compound & space group & system & functional & remark & result & experiment \\
\hline
Nb₂W₃C₂N₃ & P6̄m2 & - & DFT-PBEsol & - & density of states N(E) averaged over approximately EF ± 0.2 eV 0.261 states/eV per atom & - \\
NbAs (niobium arsenide) & Fm3̄m & - & DFT-PBE & - & density of states N(E) averaged over approximately EF ± 0.2 eV 0.836 states/eV per atom; ⟨vF⟩ 5.575 10⁵ m/s & - \\
WSiO4 & F-43m & - & DFT (LDA) & - & density of states N(E) averaged over approximately EF ± 0.2 eV 0.805 states/eV per atom & - \\
Ca2AuAgSb4 & P-4m2 & - & DFT-r2SCAN & - & density of states N(E) averaged over approximately EF ± 0.2 eV 0.503 states/eV per atom & - \\
AgIn & P3̄m1 & - & DFT-PBEsol & doubtful: the k-mesh, or the interpolation on it, may be too coarse & density of states N(E) averaged over approximately EF ± 0.2 eV 0.377 states/eV per atom; ⟨vF⟩ 8.991 10⁵ m/s & - \\
PrYAl₄ & F4̄3m & - & DFT-PBE & - & density of states N(E) averaged over approximately EF ± 0.2 eV 1.712 states/eV per atom; spin polarisation near the Fermi level 61.32 %; maximum atom-resolved spin moment 2.031 Bohr magnetons & - \\
LiAu₃ & I4/mmm & - & AM05 & - & density of states N(E) averaged over approximately EF ± 0.2 eV 0.222 states/eV per atom; ⟨vF⟩ 11.28 10⁵ m/s & - \\
CuSbS₂ (copper antimony disulfide) & R3m & pressure: 8 GPa & TPSS & - & density of states N(E) averaged over approximately EF ± 0.2 eV 0.564 states/eV per atom; ⟨vF⟩ 5.053 10⁵ m/s & - \\
GaSi3 & Fm-3m & - & DFT (LDA) & doubtful & density of states N(E) averaged over approximately EF ± 0.2 eV 0.471 states/eV per atom; ⟨vF⟩ 12.63 10⁵ m/s & - \\
Ni₂AuAg & P2/m & - & DFT-PBEsol & - & density of states N(E) averaged over approximately EF ± 0.2 eV 1.104 states/eV per atom; ⟨vF⟩ 2.757 10⁵ m/s; spin polarisation near the Fermi level -63.43 %; maximum atom-resolved spin moment 0.446 Bohr magnetons & - \\
alpha-LiBi & - & - & DFT-PBEsol & - & density of states N(E) averaged over approximately EF ± 0.2 eV 0.319 states/eV per atom; ⟨vF⟩ 13.69 10⁵ m/s & - \\
NiFe & R3̄m & - & DFT (LDA) & - & density of states N(E) averaged over approximately EF ± 0.2 eV 0.969 states/eV per atom; ⟨vF⟩ 3.304 10⁵ m/s; spin polarisation near the Fermi level -47.61 %; maximum atom-resolved spin moment 2.390 Bohr magnetons & NiFe (alloy, Fm-3m): ordered moment 2.6 μB (for Fe, neutron diffuse scattering) \\
NbMoSSe₃ & P3m1 & +1% uniaxial deformation along [11̄00] & PBE+D3(BJ) & - & density of states N(E) averaged over approximately EF ± 0.2 eV 0.463 states/eV per atom; strain energy per atom 0.835 meV per atom; applied uniaxial stress (σ > 0 for tension) 1.523 GPa & - \\
Heusler FeNi₂Si & Fm3̄m & - & AM05 & - & density of states N(E) averaged over approximately EF ± 0.2 eV 0.909 states/eV per atom; ⟨vF⟩ 3.194 10⁵ m/s; spin polarisation near the Fermi level -51.16 %; maximum atom-resolved spin moment 2.612 Bohr magnetons & - \\
BaSi (barium monosilicide) & Cmcm & - & DFT-r2SCAN & - & density of states N(E) averaged over approximately EF ± 0.2 eV 0.248 states/eV per atom & - \\
PtCu₂ & I4/mmm & - & LDA (VWN) & - & density of states N(E) averaged over approximately EF ± 0.2 eV 0.387 states/eV per atom; ⟨vF⟩ 7.628 10⁵ m/s & - \\
CoPtSi₂ & Pmm2 & - & DFT-r2SCAN & doubtful & density of states N(E) averaged over approximately EF ± 0.2 eV 0.459 states/eV per atom & - \\
PdAg₂Cu₃Sn₂ & Pm & - & DFT-PBE & - & density of states N(E) averaged over approximately EF ± 0.2 eV 0.304 states/eV per atom & - \\
BeAl & R-3m & - & DFT (LDA) & - & density of states N(E) averaged over approximately EF ± 0.2 eV 0.280 states/eV per atom; ⟨vF⟩ 12.73 10⁵ m/s; relative energy vs. the P6̄m2 polymorph -83.55 meV per atom & - \\
L12 Fe₃Ge & - & - & PW91 & - & density of states N(E) averaged over approximately EF ± 0.2 eV 0.709 states/eV per atom; ⟨vF⟩ 2.481 10⁵ m/s; spin polarisation near the Fermi level -61.76 %; maximum atom-resolved spin moment 2.151 Bohr magnetons & ordered moment 2.2 μB (for Fe, magnetization and Mossbauer spectroscopy) \\
LiScAuSn & F4̄3m & - & DFT-PBEsol & - & density of states N(E) averaged over approximately EF ± 0.2 eV 0.535 states/eV per atom; ⟨vF⟩ 4.149 10⁵ m/s & - \\
Mo₄IrPt₃ & Pmm2 & (001) in-plane biaxial strain of -1.5% & PW91 & - & density of states N(E) averaged over approximately EF ± 0.2 eV 0.555 states/eV per atom & - \\
Pb₄C₃Ge & Amm2 & -2% uniaxial deformation along [001] & DFT-PBEsol & - & density of states N(E) averaged over approximately EF ± 0.2 eV 0.198 states/eV per atom; strain energy per atom 1.865 meV per atom; applied uniaxial stress (σ > 0 for tension) -1.306 GPa & - \\
NbNi3 & Pmmn & +2.4% biaxial strain in the (010) plane, other dimensions held & revTPSS & - & density of states N(E) averaged over approximately EF ± 0.2 eV 0.674 states/eV per atom & - \\
Fe₃PdN & Pm3̄m & (001) in-plane biaxial strain of +2.4% & DFT (LDA) & - & density of states N(E) averaged over approximately EF ± 0.2 eV 1.001 states/eV per atom; spin polarisation near the Fermi level -58.09 %; maximum atom-resolved spin moment 2.516 Bohr magnetons & - \\
Ti2InN & P63/mmc & -2.25% uniaxial strain along [11-20] & rSCAN & - & density of states N(E) averaged over approximately EF ± 0.2 eV 0.486 states/eV per atom & - \\
RhCuAl₄ & P4/mmm & - & DFT-PBE & - & density of states N(E) averaged over approximately EF ± 0.2 eV 0.446 states/eV per atom & - \\
In₃Al₂As₄Bi & R3m & - & rSCAN & - & density of states N(E) averaged over approximately EF ± 0.2 eV 0.075 states/eV per atom & - \\
Ru2Si & P63/mmc & at 3 GPa & DFT-PBE & - & density of states N(E) averaged over approximately EF ± 0.2 eV 1.283 states/eV per atom; spin polarisation near the Fermi level -11.50 %; maximum atom-resolved spin moment 0.370 Bohr magnetons & - \\
Au₄TiS₄ & I4̄2m & - & DFT-PBE & doubtful & density of states N(E) averaged over approximately EF ± 0.2 eV 0.039 states/eV per atom & - \\
W₂AgNi & Pmmm & - & DFT-PBE & - & density of states N(E) averaged over approximately EF ± 0.2 eV 1.054 states/eV per atom; ⟨vF⟩ 3.641 10⁵ m/s & - \\
TiTaWSi₆ & P2 & under uniaxial strain of +3% in the [001] direction, other dimensions fixed & SCAN & - & density of states N(E) averaged over approximately EF ± 0.2 eV 0.333 states/eV per atom & - \\